First-principles data

In the lab, Cd0.5Zn0.5S0.5Se0.5 (wurtzite, P63mc) shows a band gap of 2.45 eV (film, 300 K, optical transmission). CdZnSSe in P3m1 (+2% biaxial strain in the (0001) plane) was studied in LDA, where its calculated lowest direct band-gap energy E$_{dir}$ equals 0.777 eV. monoclinic MgZn$_2$CdO$_4$ in Pm, No. 6 was studied in PBE, where its calculated lowest direct band-gap energy E$_{dir}$ equals 0.839 eV. Measurements on ZrSe2 (P-3m1) find a smallest direct gap of 1.61 eV. tetragonal ZrSe$_2$ in P4$_2$/nmc, No. 137 was studied in mBJ, where its calculated lowest direct band-gap energy E$_{dir}$ equals 0.921 eV. Within GW (G0W0@PBE), trigonal Ga$_2$AlAs$_3$ in P3m1, No. 156 (uniaxial [11$\bar{2}$0] strain of -1%) is found to have a calculated lowest direct band-gap energy E$_{dir}$ of 1.170 eV. monoclinic Zr$_3$Si$_3$N$_8$ in C2, No. 5 was studied in mBJ, where its calculated lowest direct band-gap energy E$_{dir}$ equals 2.273 eV. SiGe in P3m1 was studied in GW (G0W0@PBE), where its calculated lowest direct band-gap energy E$_{dir}$ equals 1.329 eV. Within LDA, hexagonal ZrSiC$_2$ in P6$_3$mc, No. 186 ((0001) plane strained biaxially by +3%, remaining dimensions unchanged) is found to have a calculated lowest direct band-gap energy E$_{dir}$ of 0.939 eV. Measurements on La2O3 (C-form, Ia-3) find an optical gap of 5.6 eV (film, onset of strong absorption, UV absorption edge). Within WC, cubic La$_2$O$_3$ is found to have a calculated lowest direct band-gap energy E$_{dir}$ of 3.577 eV. Within HSE06@PBE, trigonal Cs$_4$WTeO$_6$ in P3, No. 143 is found to have a calculated lowest direct band-gap energy E$_{dir}$ of 3.418 eV. trigonal SnPb$_2$Se$_2$Te in P$\bar{3}$m1, No. 164 was studied in PBE, where its calculated lowest direct band-gap energy E$_{dir}$ equals 0.269 eV. monoclinic K$_2$TaNbO$_6$ in Pm, No. 6 ((001) plane strained biaxially by -2.25%, remaining dimensions unchanged) was studied in optB88-vdW, where its calculated lowest direct band-gap energy E$_{dir}$ equals 2.587 eV. When unstrained AgI (P63mc) is measured, the band gap is 2.8 eV. Within r²SCAN0, tetragonal AgI in P4/nmm (+3% biaxial strain in the (001) plane, other dimensions held) is found to have a calculated lowest direct band-gap energy E$_{dir}$ of 3.340 eV. Experimentally, unstrained Si3N4 (c (cubic), Fd-3m) has a band gap of 4.8 eV. beta-Si3N4 in P63/m (-1.6% biaxial strain in the (0001) plane) was studied in GFN1-xTB (tight binding), where its calculated lowest direct band-gap energy E$_{dir}$ equals 5.619 eV. Within rSCAN, InGa2AlO6 in R3 (-1% biaxial strain in the (0001) plane) is found to have a calculated lowest direct band-gap energy E$_{dir}$ of 3.255 eV. Within PBEsol, a 2D sheet of PbSb$_2$Te$_4$ is found to have a calculated lowest direct band-gap energy E$_{dir}$ of 0.988 eV. Within PBE0@PBE, hexagonal LuZn$_3$PAs$_2$ in P$\bar{6}$m2, No. 187 (ε = +1% along [0001], all other strain components zero) is found to have a calculated lowest direct band-gap energy E$_{dir}$ of 2.376 eV. Measurements on BaSrTi2O6 (alloy, Pm-3m) find a smallest direct gap of 3.96 eV (film, optical transmittance). Within LDA, BaSrTi2O6 in I4mm (+3% shear strain between [001] and [100]) is found to have a calculated lowest direct band-gap energy E$_{dir}$ of 1.793 eV. Within HSE03, Cu4ClI3 in Cm (at 1 GPa) is found to have a calculated lowest direct band-gap energy E$_{dir}$ of 2.102 eV. Within PBEsol, rhombohedral Ge$_3$Si$_3$N$_8$ in R3, No. 146 (-1.5% biaxial strain parallel to (0001)) is found to have a calculated lowest direct band-gap energy E$_{dir}$ of 3.317 eV. Bi2Al4O9 in Pbam (+2% biaxial strain in the (001) plane, other dimensions held) was studied in PBE, where its calculated lowest direct band-gap energy E$_{dir}$ equals 2.640 eV. rhombohedral InGaS$_2$ in R3m, No. 160 was studied in GW (G0W0@PBE), where its calculated lowest direct band-gap energy E$_{dir}$ equals 1.869 eV. Within GFN1-xTB (tight binding), monoclinic SnSi$_4$C$_5$ in Cm, No. 8 is found to have a calculated lowest direct band-gap energy E$_{dir}$ of 1.990 eV. Within PBE, trigonal InAl$_2$P$_3$ in P3m1, No. 156 (+3.6% shear, axes [0001] and [1$\bar{1}$00]) is found to have a calculated lowest direct band-gap energy E$_{dir}$ of 1.729 eV. When HInO2 (Pmn21) is measured, the optical gap is 3.7 eV (at an unstated temperature, by diffuse reflectance, on a powder). HInO2 in Pmn21 (-3.6% biaxial strain in the (001) plane) was studied in GW (G0W0@PBE), where its calculated lowest direct band-gap energy E$_{dir}$ equals 3.300 eV.